First-principles data

- hcp Ag [P63/mmc], biaxial ε∥ = +2.4%, (10-10) plane: SCC-DFTB (tight binding) density of states N(E) averaged over approximately EF ± 0.2 eV 0.351 states/eV per atom, avg. Fermi velocity vF 11.41 10⁵ m/s, ΔE vs. the undeformed cell 5.868 meV atom⁻¹, ⟨σ∥⟩ (tension positive) 1.511 GPa
- tetragonal LuNbO8Si2 [I-4m2], biaxial ε∥ = -3%, (001) plane: HSE06@PBE theoretical energy band gap 5.10 eV
- In2SeS [P-3m1]: PET-OMAD-S+D3(BJ) (machine-learned potential) ΔEf -0.50 eV per atom
- Fe2CoPd [P4/mmm]: GGA-PBE total magnetic moment per atom 1.94 μB per atom
- cubic GdPtHgCd intermetallic [F-43m]: GGA-PBEsol total magnetic moment per atom 1.79 μB per atom
- hexagonal tin iron germanide (SnFe3Ge2) [P-6m2], FM state: GGA-PBEsol density of states N(E) averaged over approximately EF ± 0.4 eV 0.811 states/eV per atom, spin polarization near the Fermi level -46.55 %, highest spin magnetic moment among all atomic sites 1.478 Bohr magnetons
- monoclinic Al2AsGa2Sb3 [Pm]: PBE+D3 (remark: doubtful: it includes the strain energy of another functional's geometry) ΔEf -0.19 eV per atom
- rhombohedral silver bismuth oxide (AgBiO3) [R-3], ε = +3.6% along [0001], all other strain components zero: r²SCAN density of states N(E) averaged over approximately EF ± 0.2 eV 0.583 states/eV per atom, ΔE vs. the undeformed cell 4.547 meV atom⁻¹, uniaxial tensile stress (negative in compression) 2.763 GPa
- tetragonal hafnium molybdenum nitride (HfMoN2) [P4/mmm]: SevenNet-0 (machine-learned potential) lowest zone-center optical phonon frequency (negative if imaginary) -242.7 cm^-1
- cubic strontium tin selenide (SrSnSe2) [Fd-3m]: PET-MAD-S 1.6 (machine-learned potential) shear modulus (VRH average) 29.06 GPa, isotropic Young's modulus in the Voigt–Reuss–Hill (VRH) scheme 72.45 GPa, largest normal-mode wavenumber at the simulation cell's Brillouin-zone center 160.7 cm^-1, total energy with respect to the R-3m-ordered phase -0.062 meV atom⁻¹, νH 0.246, longitudinal sound velocity vl (polycrystalline) 4.096 km s⁻¹
- tetragonal barium lead titanium oxide (BaPbTi2O6) [P4/mmm], biaxial ε∥ = -1.5%, (001) plane: LAK (remark: doubtful: it includes the strain energy of another functional's geometry) ΔE vs. the undeformed cell 22.15 meV atom⁻¹
- rhombohedral AsClLaTl [R3m]: PET-OMAD-S (machine-learned potential) cell volume per atom 31.0 Å^3/atom
- CsCl-type CsBr [Pm-3m]: GGA-PBEsol cell volume per atom 38.3 Å^3/atom
- orthorhombic titanium niobium oxide (TiNbO4) [Cmmm]: GGA-PBEsol unit-cell parameter a 6.621 Å, b 6.759 Å, cell length c 2.952 Å, density 5.148 g cm⁻³, ⟨dNN⟩ 1.980 Å, minimum first-shell coordination distance d_min of Nb 2.010 Å
- In2GaAlSe6 [R3], +3% uniaxial strain along [0001]: GGA-PBE mean strain normal to the load axis -0.666 %
- rhombohedral BaTiO3 [R3m]: GGA-PBEsol relative energy vs. the P4mm polymorph -1.33 meV atom⁻¹
- monoclinic LiYO2 [P21/c], -2.4% biaxial strain in the (001) plane: GLLB-SC (remark: doubtful) reciprocal of the direction-averaged inverse hole effective mass 1.663 m_e
- 2H-Ge: SevenNet-l3i5 (machine-learned potential) shear modulus (VRH average) 26.01 GPa, isotropic Young's modulus in the Voigt–Reuss–Hill (VRH) scheme 67.56 GPa, total energy with respect to the diamond structure 11.57 meV atom⁻¹ [measured: Ge (Fd-3m): shear modulus 54.6 GPa, Young's modulus 130 GPa]
- cubic BaO3Sn, ε_[001] = +1%, uniaxial: GW (G₀W₀@PBE) theoretical energy band gap 1.90 eV [measured: unstrained BaO3Sn (perovskite, Pm-3m): band gap 3.1 eV]
- trigonal ReSe3TaTe [P3m1], at p = 6 GPa: SCAN density of states N(E) averaged over approximately EF ± 0.2 eV 0.653 states/eV per atom
- trigonal PtS2Se2Zr [P-3m1], [1-100]–[11-20] shear strain: +6.75%: PBE+D3(BJ) ⟨dNN⟩ 2.509 Å, minimum first-shell coordination distance d_min of Se 2.474 Å, longest Se–X distance (X = first-shell neighbor) 2.699 Å
- antifluorite K2Se [Fm-3m]: DFT-LDA static k value 5.8
- Ho2Mn2O7 pyrochlore: PBE+U unit-cell parameter a 9.996 Å [measured: a = 9.899 Å (powder, X-ray diffraction)]
- orthorhombic strontium lead oxide (Sr2PbO4) [Pbam]: r2SCAN+D3(BJ) cell volume per atom 15.6 Å^3/atom [measured: volume 15.47 Å³/atom (diffraction)]